## ZnScIrPt (F$\bar{4}$3m)
PBEsol results
remark: without LO-TO splitting
top zone-centre optical mode: 269 cm-1

## L12 CrPd$_3$
r²SCAN results
remark: not the ground state; without LO-TO splitting
top zone-centre optical mode: 218 cm-1

## ordered TiS$_{0.25}$Te$_{1.75}$ (P3m1)
r2SCAN+rVV10 results
remark: without LO-TO splitting
top zone-centre optical mode: 323 cm-1

## Zr2TiAg (P42/mmc)
PBEsol results
remark: without LO-TO splitting
top zone-centre optical mode: 238 cm-1

## Ta3Si4 (I4/mmm)
PBEsol results
remark: without LO-TO splitting
top zone-centre optical mode: 365 cm-1

## Sn$_2$O (P$\bar{3}$m1)
HSE06 results
remark: without LO-TO splitting
top zone-centre optical mode: 161 cm-1

## KNa$_2$TlBrCl$_3$ (Pm), +1.5% biaxial strain parallel to (001)
CAM-B3LYP results
remark: without LO-TO splitting
top zone-centre optical mode: 161 cm-1

## TaW3Mo4 (Pmmm), +1.5% biaxial strain in the (100) plane, other dimensions held
PET-OMat-S (machine-learned potential) results
remark: without LO-TO splitting
top zone-centre optical mode: 238 cm-1

## HfPt$_2$O$_6$ (P$\bar{3}$1m)
PBEsol results
remark: without LO-TO splitting
top zone-centre optical mode: 749 cm-1

## V$_3$In (Pm$\bar{3}$n), 6 GPa
SG4 results
remark: without LO-TO splitting
top zone-centre optical mode: 265 cm-1

## TlCoF$_6$ (R$\bar{3}$)
PBEsol results
remark: without LO-TO splitting
top zone-centre optical mode: 514 cm-1

## PbSb2Te4 (R-3m)
rVV10 results
remark: without LO-TO splitting
top zone-centre optical mode: 152 cm-1

## black P
r2SCAN+D3(BJ) results
remark: without LO-TO splitting
top zone-centre optical mode: 481 cm-1
observed: highest zone-centre phonon 467 cm⁻¹ (orthorhombic A17 black phosphorus, Raman)

## RhCu$_2$Ga (P4/mmm), uniaxially strained by +2% along [110]
HSE06 results
remark: without LO-TO splitting
top zone-centre optical mode: 236 cm-1

## HfTi$_2$Pt$_4$Bi$_4$ (I$\bar{4}$2m)
PBEsol results
remark: without LO-TO splitting
top zone-centre optical mode: 227 cm-1

## Fe$_6$Al$_3$VSi$_2$ (Cmmm), uniaxially strained by -0.8% along [001]
r²SCAN results
remark: without LO-TO splitting
top zone-centre optical mode: 422 cm-1

## C15 LaMg2 (Fd-3m)
PBEsol results
remark: without LO-TO splitting
top zone-centre optical mode: 303 cm-1

## VMo (Fd$\bar{3}$m)
PBEsol results
remark: without LO-TO splitting
top zone-centre optical mode: 301 cm-1

## AlBP$_2$ (P$\bar{4}$m2)
PET-OMat-S (machine-learned potential) results
remark: without LO-TO splitting
top zone-centre optical mode: 691 cm-1

## ordered Hg$_{0.5}$Zn$_{0.5}$Se (Pmn2$_1$)
PET-OMAD-S (machine-learned potential) results
remark: without LO-TO splitting
top zone-centre optical mode: 215 cm-1

## InAlPAs (P3m1)
PBEsol results
remark: without LO-TO splitting
top zone-centre optical mode: 423 cm-1

## Ag2CdGeTe4 (I-42m)
PET-OMAD-S+D3(BJ) (machine-learned potential) results
remark: without LO-TO splitting
top zone-centre optical mode: 226 cm-1

## Sc$_2$S$_3$ (C2/m)
r²SCAN results
remark: without LO-TO splitting
top zone-centre optical mode: 357 cm-1

## Gd2AsO2 (I4/mmm)
SevenNet-l3i5 (machine-learned potential) results
remark: without LO-TO splitting
top zone-centre optical mode: 522 cm-1